We ran LDA on Ni2InSb in Pmn21 (-3% uniaxial strain along [001]) and found that its volume is 15.5 Å³/atom. We ran PET-MAD-S 1.6 (machine-learned potential) on BaSrTiSnO$_6$ in F-43m, no. 216 (-1.5% biaxial strain parallel to (001)) and found that its volume is 12.8 Å³/atom. When β-Si$_3$N$_4$ (+1.2% biaxial strain parallel to (0001)) is calculated with MACE-MPA-0 (machine-learned potential), the volume is 10.8 Å³/atom. Experiment gives unstrained Si3N4 (P63/m) a volume of 10.40 Å³/atom (295 K, diffraction). We ran PBE+D3(BJ) on VSSe in P3m1, no. 156 and found that its volume is 17.8 Å³/atom.